Calculated properties

Calculations on ordered In0.2Al0.8P [R3m, rhombohedral] with DFT-r2SCAN yield a magnetic moment per atom of 0.00 μ_B/atom. Calculations on TlIO3 [R3m, rhombohedral] with r²SCANh yield a magnetic moment per atom of 0.00 μ_B/atom. With DFT-HSE06, we obtain for MgBe2Se3 [Cmc21, orthorhombic] a computed smallest direct band-gap energy E_g,dir of 4.43 eV. With r²SCAN+rVV10, we obtain for LaPdSb [P63mc, hexagonal] a mean atomic volume of 25.1 Å³ per atom. With DFT-r2SCAN, we obtain for ordered SrHf0.5Zr0.5O3 [I4/m, tetragonal] a ΔE_f of -3.61 eV per atom. With r²SCAN+U, we obtain for K2MnO4 [Pnma, orthorhombic] (remark: the magnetic order is undecided) a magnetic moment per atom of 0.14 μ_B/atom. Calculations on CsRb2PdF5 [P4/mbm, tetragonal] with r²SCAN+rVV10 yield a calculated density of 4.75 g/cm3, an energy relative to the most stable decomposition products of -24 meV per atom and a cohesive energy of 3.80 eV per atom. With the learned potential PET-MAD, at its own relaxed structure and not DFT's, we obtain for W3Re [Pm-3n, cubic] a MLFF-relaxed volume of 15.73 Å³ per atom, a ΔE_f (MLIP-only relaxation) of 0.006 eV per atom and an energy above the convex hull after relaxation with a machine-learned potential alone of 11 meV per atom. Calculations on Li2CoMnO4 [P2/c, monoclinic] with r²SCAN+U yield a computed smallest direct band-gap energy E_g,dir of 1.64 eV. With DFT-r2SCAN, we obtain for BaMnO2 [P3121] a magnetic moment per atom of 0.00 μ_B/atom. With DFT-PBE, we obtain for SmRu [Pnma, orthorhombic] (remark: 4f moments left out) a magnetic moment per atom of 0.00 μ_B/atom. Calculations on Si(CN2)2 [P-4n2, tetragonal] with DFT-HSE06 yield a computed smallest direct band-gap energy E_g,dir of 5.88 eV. Calculations on BaInSn [Pnma] with DFT-r2SCAN yield a magnetic moment per atom of 0.00 μ_B/atom. Calculations on orthorhombic DyNiO3 with DFT-PBE yield a mean atomic volume of 10.8 Å³ per atom. Calculations on Ca3Y2Te6 [R-3m, rhombohedral] with DD-r²SCANH with spin-orbit coupling yield a computed band gap of 1.92 eV. With r²SCAN+rVV10, we obtain for NaTl3Cl4 [I-43m] a magnetic moment per atom of 0.00 μ_B/atom. With DFT-PBEsol, we obtain for Li2Si2O5 [Ccc2, orthorhombic] a magnetic moment per atom of 0.00 μ_B/atom. Calculations on HgZr2O4F2 [C2/m, monoclinic] with r²SCANh yield a magnetic moment per atom of 0.00 μ_B/atom. Calculations on LiBO2 [Pna21, orthorhombic] with DFT-PBE yield a magnetic moment per atom of 0.00 μ_B/atom. With DFT-r2SCAN, we obtain for Cs2GeF6 [Fm-3m] a calculated density of 4.16 g/cm3, an energy relative to the most stable decomposition products of -65 meV per atom and a cohesive energy of 4.19 eV per atom. Measurements on it find a density of 4.1 g/cm³ (298 K). Calculations on matlockite (PbClF) [P4/nmm, tetragonal] with DFT-r2SCAN yield a mean atomic volume of 20.5 Å³ per atom. Experiment gives it a volume of 20.32 Å³/atom (diffraction). With DFT-r2SCAN, we obtain for Fe2S3 [Imm2, orthorhombic] a computed band gap of 0.74 eV. With DFT-PBEsol, we obtain for Ag5Pb2O6 [P-31m] a calculated density of 8.95 g/cm3 and a density of states at the Fermi level of 0.11 per eV per atom. With r²SCAN+rVV10, we obtain for Mn4SiTe2 [I4/mmm, tetragonal] a ΔE_f of -0.36 eV per atom.